Calculations on a LaRhGe(001) slab (space group C2/m) (t_film = 15.6 Å) with r2SCAN+SOC yield a calculated band-gap energy of 0.00 eV.
With hybrid DFT (HSE06), we obtain for the (110) surface of TiPt2Cu (space group P4/mmm) (9.1 Å film) a calculated band-gap energy of 0.00 eV.
Calculations on Ca₂RuAlO₆ (space group Fm-3m) with DFT-PBEsol (remark: not the ground state) yield a calculated band-gap energy of 0.00 eV.
With hybrid DFT (HSE06), we obtain for a CuPdBiSe₃(001) slab (space group P2₁2₁2₁) (t_film = 13.3 Å) a calculated band-gap energy of 1.38 eV.
Calculations on Y4AgIn (space group P4/mmm) with HISS yield a calculated band-gap energy of 0.00 eV.
Calculations on the (110) surface of TiPdNiSn (space group F-43m) (6.6 Å film) with hybrid DFT (HSE06) yield a calculated band-gap energy of 0.00 eV.
Calculations on BaMgCu (space group P4/nmm) with hybrid DFT (HSE06) yield a calculated band-gap energy of 0.00 eV.
With hybrid DFT (HSE06), we obtain for the (001) surface of Nb2WMo8 (space group C2/m) (20.4 Å film) a calculated band-gap energy of 0.00 eV.
With rMS-RPBEl, we obtain for a CaAu₃Sn₃(110) slab (space group P2₁/m) (t_film = 8.0 Å) a calculated band-gap energy of 0.00 eV.
With PBEsol+DMFT, we obtain for a (001) film of Cr3Co (about 8 Å thick ({110} on the underlying cubic axes)) a calculated band-gap energy of 0.00 eV.
With hybrid DFT (HSE06), we obtain for the (101) face of powellite (calcium molybdate) (t_film = 4.7 Å) a calculated band-gap energy of 6.08 eV. Experimentally, bulk CaMoO4 (I41/a) has a band gap of 3.87 eV (powder, optical band gap).
With hybrid DFT (HSE06), we obtain for the (110) surface of CuInSn2 (space group P4/mmm) (6.8 Å film) a calculated band-gap energy of 0.00 eV.